Calculated properties

[r²SCAN] trigonal Sr₅Nb₄O₁₅ in P-3c1, #165: calculated least direct gap = 3.45 eV [measured: band gap 4.04 eV (powder, diffuse reflectance onset)]
[HSEsol, of the electrons alone, at long wavelengths] orthorhombic ZnSiAsP in I2₁2₁2₁, #24: birefringence = 0.021, refractive index = 3.102
[r2SCANh] MgBeTe2 in I-42d (remark: without LO-TO splitting): top optical phonon = 453 cm⁻¹
[HSE] orthorhombic RbCuHfSe₃ in Cmcm, #63: energy of formation = -1.28 eV per atom